Calculated properties

[DFT-PBEsol] AuSb3 (R-3m): logarithmic average phonon frequency ω_log = 9.1 meV, intrinsic London penetration depth = 30 nm, coherence length ξ of the defect-free superconductor = 226 nm, superconducting gap variation over the Fermi surface = 35 %, electron–phonon coupling constant times mean square phonon energy = 91 meV²
[DFT-r2SCAN] AlB2-type uranium disilicide: magnetization M = 0.0 Bohr magnetons per atom
[DFT-HSE06] KSrCeSbO6 (F-43m): computed direct band gap = 4.07 eV
[anisotropic Eliashberg theory in PBEsol] ScBeZn (Imma): superconducting transition temperature from anisotropic Eliashberg theory = 2.2 K
[DFT-PBEsol] molybdenum diarsenide (C2/m): resistivity of a square wire of width 8 nm at room temperature = 41.1 micro-ohm cm
[HSE06+D3] zinc phosphorus trisulfide (C2/m): computed electronic band gap = 3.3 eV [experiment: band gap = 3.5 eV]
[DFT-HSE06] ZnC2N3 (P-1): computed electronic band gap = 3.0 eV
[r2SCAN+rVV10] SnC2O4 (C2/c): computed Kane energy EP of the lowest direct interband transition = 0.14 eV
[DFT-r2SCAN] Zr2BP (R-3m): average volume per atom = 17 Å³/atom
[DFT-r2SCAN] SrPt5 (P6/mmm): E_f = -0.6 eV/atom
[DFT-r2SCAN] PtIrO4 (Cmmm) (remark: the magnetic order is undecided): highest magnetic moment on any atom = 0.38 μB, μ_0M_s = 0.00 T, magnitude of the spin polarization at the Fermi level = 0.0 %, energy of the lowest non-ferromagnetic order relative to the ferromagnetic state = -3 meV per magnetic atom
[PBE0] HF (Cmc21): computed direct band gap = 11.12 eV, mass density = 1.48 g/cc [experiment: HF (solid, Cmc21): density = 1.749 g/cm³ (82 K)]
[PBEsol, at 300 K with vibrations] zirconium monogermanide (Cmcm): PBEsol volume at room temperature including vibrational effects = 18.46 Å³/atom
[DFT-r2SCAN] CsK2CuSi4 (Ama2): magnetization M = 0.0 Bohr magnetons per atom
[DFT-HSE06] PbHgSeCl2 (Cmcm): computed direct band gap = 2.57 eV
[optB86b-vdW] AgNbI2Cl6 (P-1), without spin polarization: mass density = 3.87 g/cc